When Li₈Cd₄SnPd₃ (Pm-3m) is calculated with MACE-MPA-0 (machine-learned potential), the average volume per atom is 16.4 A^3/atom.
When PtNiSi₂ (Pmn2₁) is calculated with DFT-PBE, the average volume per atom is 13.9 A^3/atom.
We ran DFT (LDA) on ScSiGeNbO8 (I-4m2) and found that its average volume per atom is 10.5 A^3/atom.
We ran DFT-PBEsol on Ta₃Zr₂NbN₃ (Cm) and found that its average volume per atom is 13.8 A^3/atom.
We ran DFT-PBEsol on orthorhombic LiMgN and found that its average volume per atom is 10.3 A^3/atom.
When NaLi₃AgCl₃Br₂ (Imm2) is calculated with DFT-PBEsol, the average volume per atom is 20.0 A^3/atom.
When RuNiGe₂ (P2₁) is calculated with MACE-MPA-0 (machine-learned potential), the average volume per atom is 13.7 A^3/atom.
When AlGaNP (P3m1) is calculated with DFT-PBEsol, the average volume per atom is 15.4 A^3/atom.
We ran DFT-PBEsol on wurtzite HgS (P6₃mc) and found that its average volume per atom is 25.5 A^3/atom. Experimentally, HgS (F-43m) has a volume of 25.05 Å³/atom (diffraction).
When HfWTe₈ (P422) is calculated with PET-OMat-S (machine-learned potential), the average volume per atom is 30.3 A^3/atom.
When AlAg (P4/mmm) is calculated with DFT-PBE, the average volume per atom is 17.0 A^3/atom. In experiments on AlAg (R-3m), the volume is 17.18 Å³/atom (diffraction).
When Ag₃InBi₂O₆ (C2/m) is calculated with DFT-PBEsol, the average volume per atom is 16.9 A^3/atom.
When GeSiO₄ (P-42₁m) is calculated with PET-OMat-S+D3(BJ) (machine-learned potential), the average volume per atom is 8.7 A^3/atom.
When Ba3SnRu2O9 (P-3m1) is calculated with DFT-PBEsol, the average volume per atom is 13.2 A^3/atom.
We ran DFT-PBE on spinel ZnCr₂S₄ (Fd-3m) and found that its average volume per atom is 18.0 A^3/atom. When it is measured, the volume is 17.78 Å³/atom (diffraction).
When Ga₆As₂PSb₃ (P31m) is calculated with PET-OMat-S (machine-learned potential), the average volume per atom is 26.4 A^3/atom.
When AlN (Fm-3m) is calculated with DFT-PBEsol, the average volume per atom is 8.3 A^3/atom. As measured, AlN (P63mc) has a volume of 10.43 Å³/atom (diffraction).
When Ga₂AlSbAs₂ (Imm2) is calculated with DFT-PBE, the average volume per atom is 25.8 A^3/atom.
When LiGaTaS4 (Imma) is calculated with MACE-MPA-0 (machine-learned potential), the average volume per atom is 19.8 A^3/atom.
When vacancy-ordered double perovskite Rb₂PdCl₆ is calculated with DFT-r2SCAN, the average volume per atom is 27.2 A^3/atom. In the lab, it shows a volume of 27.69 Å³/atom (diffraction).
We ran DFT-r2SCAN on Ag₂CS₃ (Cmc2₁) and found that its average volume per atom is 19.6 A^3/atom.
We ran vdW-DF2 on Cs2SiF6 (Fm-3m) and found that its average volume per atom is 19.9 A^3/atom. Experiment gives it a volume of 19.52 Å³/atom (diffraction).
We ran SevenNet-l3i5 (machine-learned potential) on MgZnO₂ (P3m1) and found that its average volume per atom is 12.3 A^3/atom.
We ran DFT-r2SCAN on Al₃GaAs₂Sb₂ (P3m1) and found that its average volume per atom is 26.0 A^3/atom.
When CuPt-ordered GaAlAs₂ (R3m) is calculated with DFT-PBEsol, the average volume per atom is 22.8 A^3/atom.
When ScVB₂ (P2₁/m) is calculated with DFT-PBEsol, the average volume per atom is 10.7 A^3/atom.
When alpha-Mg is calculated with PET-MAD-S 1.6 (machine-learned potential), the average volume per atom is 22.8 A^3/atom. In the lab, it shows a volume of 23.24 Å³/atom (diffraction).
We ran DFT-r2SCAN on In₆Ga₂Te₇S (Amm2) and found that its average volume per atom is 31.3 A^3/atom.
We ran DFT-PBE on Ga₃NPAs (P3m1) and found that its average volume per atom is 18.6 A^3/atom.
When CsBSe3 (P21/c) is calculated with DFT-PBE, the average volume per atom is 30.9 A^3/atom. In experiments on it, the volume is 28.56 Å³/atom (diffraction).
When cotunnite-type CaH₂ is calculated with PET-OMat-S (machine-learned potential), the average volume per atom is 11.9 A^3/atom. Experiment gives it a volume of 12.23 Å³/atom (293 K, diffraction).
When rucklidgeite (PbBi₂Te₄) is calculated with rev-vdW-DF2, the average volume per atom is 34.7 A^3/atom.